Calculated properties

Y4SiAs2Se (I-4m2) / r²SCAN / a 5.817 Å / unit-cell parameter c 11.65 Å
NbSe2 (#194) / r²SCAN+D3(BJ) / a 3.471 Å / unit-cell parameter c 24.98 Å; vs observed: a = 3.44, c = 25.24 Å (4H, phase reported at Nb excess x 0.05-0.17)
RbLi2AsCl6 (R-3) / HSE / a 6.397 Å / unit-cell parameter c 23.54 Å / density 2.311 g/cc / avg. NN distance rNN 2.584 Å / average distance from Li to its 6 nearest neighbors 2.577 Å
MgZrRhIn (#216), point defect Ta_Zr, 1 in 16 / r²SCAN / a 6.595 Å / average distance from the impurity site to the 8 nearest atoms 2.762 Å / ΔV/V (per-atom volumes) -0.224 %
A15 Nb3Te, point defect I_Te, 1 in 8 / r²SCAN / a 5.270 Å / average distance from the impurity site to the 12 nearest atoms 2.956 Å / ΔV/V (per-atom volumes) 0.052 %
Ni3AgCu4 (#25) / r²SCAN / a 2.576 Å / length of lattice vector b 7.123 Å / unit-cell parameter c 5.138 Å
Sr3Si5 (#157), point defect As_Si (8-fold site), 1 in 15 / r²SCAN / a 7.179 Å / unit-cell parameter c 4.548 Å / average distance from the impurity site to the 2 nearest atoms 2.469 Å / ΔV/V (per-atom volumes) -0.268 %
WPt2Cu (#123) / r²SCAN / a 2.781 Å / unit-cell parameter c 7.455 Å
Au2CuAlTe4 (#121), point defect Zn_Cu, 1 in 4 / r²SCAN / a 6.034 Å / unit-cell parameter c 12.67 Å / average distance from the impurity site to the 4 nearest atoms 2.646 Å / ΔV/V (per-atom volumes) 0.934 %
HfS3 (P21/m) / rVV10 / a 5.150 Å / length of lattice vector b 3.640 Å / unit-cell parameter c 9.037 Å / lattice angle β of the conventional cell 96.99 °; vs observed: a = 5.114, b = 3.608, c = 8.974 Å (monoclinic ZrSe3-type, powder XRD, on the paper's own axes)
RbZnI3 (#12) / HSE / a 13.78 Å / length of lattice vector b 10.81 Å / unit-cell parameter c 6.050 Å / density 3.925 g/cc / avg. NN distance rNN 2.853 Å / lattice angle β of the conventional cell 93.26 °
Ti6Pt7Al16 (Fm-3m), Pb substituting for Al (13-fold site), 1 in 16 / r²SCAN / a 12.28 Å / average distance from the impurity site to the 13 nearest atoms 2.990 Å / ΔV/V (per-atom volumes) 2.944 %
SmRh2Ge2 (#139) / GGA-PBEsol / a 4.117 Å / unit-cell parameter c 10.46 Å / density 9.392 g/cc / avg. NN distance rNN 2.587 Å / shortest interatomic contact 2.436 Å; vs observed: a = 4.125, c = 10.305 Å (CeAl2Ga2 type)
Pd5AuAl6 (#10), point defect In_Pd (site 2 of 3), 1 in 20 / r²SCAN / a 4.370 Å / length of lattice vector b 6.141 Å / unit-cell parameter c 6.892 Å / average distance from the impurity site to the 8 nearest atoms 2.814 Å / ΔV/V (per-atom volumes) 1.377 %
ScInN2 (#160) / r²SCAN / a 3.247 Å / unit-cell parameter c 63.06 Å
NbV4W5 (#123) / r²SCAN / a 3.102 Å / unit-cell parameter c 15.48 Å / density 13.55 g/cc / avg. NN distance rNN 2.672 Å / shortest interatomic contact 2.659 Å